| Compound | Space group | Case | lab value | Method | Remark | Result |
|---|---|---|---|---|---|---|
| Cu2ZnGeTe4 | I-42m | -0.75% uniaxial strain along [100] | - | GGA-PBEsol | - | E_strain 0.209 meV atom⁻¹; uniaxial tensile stress (negative in compression) -0.332 GPa |
| Ca2BN2Cl | R-3m, No. 166 | - | - | MS-B86bl | doubtful | direction-averaged hole mass m_h (harmonic mean) 4.724 m₀ |
| C3GeSi6 | R3m, No. 160 | - | - | PET-OMat-S (machine-learned potential) | - | c44 74.59 GPa; Poisson's ratio (Voigt–Reuss–Hill average) 0.252; Vickers hardness (empirical model) 10.63 GPa; polycrystalline longitudinal sound velocity 8.100 km/s; polycrystalline transverse sound velocity 4.663 km/s; Debye temperature from elastic constants 636.5 K |
| ScTiPt4Al2 | P4/mmm, No. 123 | using the ScTiNi4Al2 cell parameters | - | WC | - | electronic DOS in a window of about ±0.2 eV centered on the Fermi energy 0.570 states/eV per atom |
| BaAg2SiS3Se | P1, No. 1 | - | - | HSE06 hybrid DFT | doubtful; without LO-TO splitting | highest phonon wavenumber at q = 0 (without LO–TO splitting) 522 cm-1 |
| Au2AgSi | R-3m, No. 166 | - | - | GGA-PBEsol | - | calculated band gap E_g 0.00 eV |
| KLiMg3O4 | Cm | - | - | r2SCAN meta-GGA | - | average volume per atom 12.3 Å^3/atom |
| CsNaSn2O3 | C2, No. 5 | - | - | TM | - | conduction-band effective mass 0.71 m₀ |
| AgIn3P2Se2 | P-4m2 | - | - | GGA-PBEsol | - | isotropic shear modulus μ (Hill approximation) 20.95 GPa; polycrystalline Young's modulus (Hill) 56.28 GPa; c11 94.82 GPa; c12 33.55 GPa; c13 50.37 GPa; c33 79.15 GPa |
| CsClF6 | R-3, No. 148 | biaxially strained by +0.8% in the (0001) plane | - | GGA-PBEsol | - | softest optical mode frequency at q = 0 (negative if unstable) 35.10 cm-1; orientationally averaged electronic relative permittivity ε_r,∞ 2.400; n_∞ (orientational average) 1.549; refractive index difference n_e − n_o 0.025 |
| RePd2 | Cmcm, No. 63 | - | - | HSE06 hybrid DFT | - | average volume per atom 14.4 Å^3/atom |
| lithium peroxide | P-6m2, No. 187 | - | LiO (P63/mmc): optical gap 3.0 eV (powder, 295 K, UV/Vis diffuse reflectance) | AM05 | - | calculated minimum direct energy gap 2.300 eV |
| CaPdAs | P-6m2 | - | - | DFT-LDA | - | electronic DOS in a window of about ±0.2 eV centered on the Fermi energy 0.457 states/eV per atom; Fermi velocity averaged over the Fermi surface 6.130 10⁵ m/s |
| RbC2N2Br | C2/m, No. 12 | using the KC2N2Br cell parameters | - | PET-MAD-S 1.6 (machine-learned potential) | without LO-TO splitting | highest phonon wavenumber at q = 0 (without LO–TO splitting) 2201 cm-1 |
| AgCuSb | F-43m, No. 216 | biaxially strained by -4.5% in the (001) plane | - | r2SCAN meta-GGA | - | softest optical mode frequency at q = 0 (negative if unstable) 77.88 cm-1 |
| ScPtNiZn | I-4m2 | - | - | GGA-PBEsol | - | average volume per atom 14.3 Å^3/atom |
| Hf3Se4Te2 | C2/m, No. 12 | biaxially strained by -1.5% in the (100) plane | - | r2SCAN+D3(BJ) | - | a 14.86 Å; lattice parameter b 3.774 Å; c-axis lattice parameter 9.019 Å; density 7.574 g/cm³; mean distance to the closest neighbouring atom 2.704 Å; shortest Se nearest-neighbour distance 2.653 Å |
| FrCsTiCl6 | F-43m, No. 216 | - | - | BEEF-vdW | - | conduction-band effective mass 3.84 m₀ |
| NbCd3 | Pm-3m, No. 221 | - | - | PET-OMat-S (machine-learned potential) | - | formation energy 0.13 eV/atom |
| rutile-type zirconia | P42/mnm, No. 136 | biaxially strained by +2% in the (001) plane | unstrained ZrO2 (monoclinic, P21/c): smallest direct gap 5.3 eV (electron energy loss spectroscopy) | HSE12s | - | calculated minimum direct energy gap 5.447 eV |
| CoNiCuSn2 | P3m1, No. 156 | - | - | AM05 | - | average volume per atom 15.3 Å^3/atom |
| CsYS2 | P63/mmc | - | - | WC | - | calculated band gap E_g 2.03 eV |
| potassium lanthanum sulfide | P63/mmc, No. 194 | - | - | r2SCAN+D3(BJ)-ATM | - | softest optical mode frequency at q = 0 (negative if unstable) 38.79 cm-1; orientationally averaged electronic relative permittivity ε_r,∞ 4.380; n_∞ (orientational average) 2.093; refractive index difference n_e − n_o -0.253 |
| Ga4Al3As7 | R3m | - | - | GGA-PBEsol | doubtful | orientationally averaged electronic relative permittivity ε_r,∞ 11.87; κ_l,avg (300 K) 28.36 W m-1 K-1; lattice thermal conductivity κ_⊥ (normal to c) at 300 K 32.04 W m-1 K-1; c-axis component of the lattice thermal conductivity tensor at 300 K 20.98 W m-1 K-1; average lattice thermal conductivity of the isotopically pure crystal at 300 K 28.66 W m-1 K-1; n_∞ (orientational average) 3.446 |
| In6NP4As | R3, No. 146 | - | - | r2SCAN0 | - | calculated minimum direct energy gap 1.359 eV |
| MgZn5S3Se3 | P3m1, No. 156 | - | - | HLE17 | - | conduction-band effective mass 0.21 m₀ |
| MoPd3 | Pmm2, No. 25 | - | - | WC | - | electronic DOS in a window of about ±0.2 eV centered on the Fermi energy 1.142 states/eV per atom; Fermi velocity averaged over the Fermi surface 2.987 10⁵ m/s |
| Cu3AsTe2Se2 | C2, No. 5 | - | - | GGA-PBEsol | without LO-TO splitting | highest phonon wavenumber at q = 0 (without LO–TO splitting) 221 cm-1 |
| CdZnSn2As4 | I-4, No. 82 | under 6 GPa | - | WC | - | average volume per atom 24.3 Å^3/atom |
| RuAsTe | P21/c, No. 14 | [100], [010] shear strain component = +1.8% | - | r2SCAN meta-GGA | - | softest optical mode frequency at q = 0 (negative if unstable) 100.8 cm-1 |
| LaYCuZn | F-43m, No. 216 | using the LaYAgZn cell parameters | - | AM05 | without LO-TO splitting | highest phonon wavenumber at q = 0 (without LO–TO splitting) 136 cm-1 |
| RbMg4SbBi2 | P4/mmm | - | - | SevenNet-l3i5 (machine-learned potential) | - | softest optical mode frequency at q = 0 (negative if unstable) 27.17 cm-1 |